Simulation summary

1. Al₂Te₂S [#44]: r²SCAN+rVV10 theoretical least direct gap 2.11 eV
2. YMoSbO₇ [#147]: hybrid DFT (HSE06) theoretical least direct gap 3.34 eV
3. NaCaBi [#129]: hybrid DFT (HSE06) theoretical least direct gap 0.65 eV
4. Mg₂NbN₃ [#15]: DFT (r2SCAN) theoretical least direct gap 2.33 eV
5. ThTe₂I₂ [#12]: hybrid DFT (HSE06) theoretical least direct gap 1.49 eV
6. Ca₂CoO₄ [#14]: hybrid DFT (HSE06) theoretical least direct gap 3.11 eV, density 3.67 g/cm³, energy above competing phases 75 meV/atom
7. Ba₃Hf₂O₇ [#139]: hybrid DFT (HSE06) theoretical least direct gap 5.29 eV
8. Cs₄CuSb₃ [#4]: hybrid DFT (HSE06) theoretical least direct gap 1.00 eV, theoretical band gap with spin-orbit coupling 0.92 eV
9. B₄O₅S [#5]: hybrid DFT (HSE06) theoretical least direct gap 5.13 eV
10. Cr₂GeO₅ [#15]: r²SCAN+U theoretical least direct gap 2.84 eV
11. perovskite ScCrO₃: hybrid DFT (HSE06) theoretical least direct gap 4.34 eV
12. Mg₂(CH₂O₂N)(BO₃) [#40]: hybrid DFT (HSE06) theoretical least direct gap 6.27 eV
13. TaNbSi₂N₆ [#14]: DFT (r2SCAN) theoretical least direct gap 1.67 eV
14. MgGa₂Te₄ [#82]: r²SCANh theoretical least direct gap 2.55 eV, theoretical band gap with spin-orbit coupling 2.08 eV, density 4.91 g/cm³, energy above competing phases -8 meV/atom
15. Ge₂B₂O₇ [#5]: hybrid DFT (HSE06) theoretical least direct gap 6.64 eV
16. Ho2(SO4)3 [P2/c]: hybrid DFT (HSE06) (remark: 4f levels left out) theoretical least direct gap 7.14 eV
17. Mg₃SbP [#32]: HSE06+D3 theoretical least direct gap 1.72 eV, density 3.14 g/cm³
18. LiGaS₂ [#29]: r²SCANh theoretical least direct gap 4.35 eV, theoretical band gap with spin-orbit coupling 4.33 eV, density 2.93 g/cm³, energy above competing phases -105 meV/atom; vs measured: LiGaS2 (Pna21): optical gap 4.02 eV (at 80 K, from a Tauc plot of absorption, on a single crystal), band gap 3.93 eV (300 K, optical absorption), density 2.94 g/cm³ (calculated X-ray density)
19. La4GdO7 [Cm]: hybrid DFT (HSE06) theoretical least direct gap 1.32 eV
20. Ag₂RuCO₂F₆ [#2]: HSEsol theoretical least direct gap 2.34 eV, density 3.83 g/cm³
21. C₈HS [#1]: hybrid DFT (HSE06) theoretical least direct gap 0.13 eV
22. Zn4B6O13 [I-43m]: hybrid DFT (HSE06) theoretical least direct gap 5.62 eV, density 4.26 g/cm³, energy above competing phases -31 meV/atom; vs measured: band gap 5.71 eV (UV cutoff edge in transmission)
23. Ba₂Ag₂PbBi₂Te₄ [#166]: r²SCANh theoretical least direct gap 0.17 eV, density 6.70 g/cm³, energy above competing phases 80 meV/atom
24. Y₂TiVO₆ [#14]: r²SCAN+U theoretical least direct gap 0.94 eV